Calculated properties

GGA-PBEsol run on orthorhombic Hf₄IrZn₃ (Pmmm) finished: cell length a = 3.385 Å, b = 4.532 Å, c = 8.992 Å, crystallographic density D_x = 13.27 g cm⁻³, ⟨d_NN⟩ = 2.794 Å
N12 run on tetragonal SrAcFeO₄ (I4mm), spin-parallel state finished: density of electronic states g(E) within roughly 0.4 eV on either side of the Fermi level = 0.403 states/eV per atom, near-E_F spin polarization = -37.82 %, max. atomic spin moment m_s = 2.551 μ_B
r²SCAN run on tetragonal Y₂Mn₃CoPb₄ (P4̄m2) (remark: not the ground state; doubtful: two programs disagree under PBEsol) finished: cell length a = 4.314 Å, c = 12.54 Å
MGGAC run on 1T-titanium diselenide, -0.75% uniaxial strain parallel to [112̄0] finished: calculated E_gap = 0.00 eV; vs experimental value: unstrained TiSe2 (1T, normal state (1x1x1), P-3m1): band gap 0.08 eV (300 K, ARPES)